DFT results

AFQMC on the volume (with the RPA's size correction and r2SCAN's curve) gives cubic CsGeI3 [Pm-3m] a V_AFQMC of 40.96 A^3/atom and an auxiliary-field QMC bulk modulus B of 21 GPa. When CsGeI3 (R3m) is measured, the volume is 42.79 Å³/atom (293 K, diffraction).

AFQMC on the volume (with the RPA's size correction) gives Ba2AgSb [Fm-3m] a V_AFQMC of 35.10 A^3/atom, an AFQMC volume correction of -0.3 % and an auxiliary-field QMC bulk modulus B of 34 GPa.

AFQMC on the volume (with the RPA's size correction and r2SCAN's curve) predicts that rutile GeO2 [#136] has a V_AFQMC of 9.30 A^3/atom and an auxiliary-field QMC bulk modulus B of 253 GPa. In the lab, it shows a volume of 9.21 Å³/atom (diffraction) and a bulk modulus of 258 GPa (rutile, K' assumed 7).

AFQMC on the volume (with the RPA's size correction) predicts that Be2As2O7 [#2] has a V_AFQMC of 8.63 A^3/atom, an AFQMC volume correction of -0.8 % and an auxiliary-field QMC bulk modulus B of 195 GPa.

AFQMC on the volume (with the RPA's size correction) predicts that Zr2CuN3 [#166] has a V_AFQMC of 13.17 A^3/atom, an AFQMC volume correction of -0.4 % and an auxiliary-field QMC bulk modulus B of 198 GPa.

AFQMC on the volume (with the RPA's size correction) gives ScTh3P2O3N [P3m1] a V_AFQMC of 17.96 A^3/atom, an AFQMC volume correction of -0.1 % and an auxiliary-field QMC bulk modulus B of 142 GPa.

AFQMC on the volume (with the RPA's size correction) predicts that InY4N5 [#12] has a V_AFQMC of 14.19 A^3/atom, an AFQMC volume correction of -0.6 % and an auxiliary-field QMC bulk modulus B of 171 GPa.

AFQMC on the volume (with the RPA's size correction) gives Zn3Be3P4 [#6] a V_AFQMC of 16.12 A^3/atom, an AFQMC volume correction of 0.8 % and an auxiliary-field QMC bulk modulus B of 79 GPa.